Calculated properties

When orthorhombic Pt$_{2}$CuGe [Cmmm, orthorhombic] is calculated with PBEsol, the cell volume per atom is 14 Å³/atom.
Experiment gives LiGaS2 (Pna21) a volume of 19.90 Å³/atom (diffraction). We ran BEEF-vdW on tetragonal LiGaS$_{2}$ [I$\bar{4}$2d, tetragonal] and found that its cell volume per atom is 20 Å³/atom.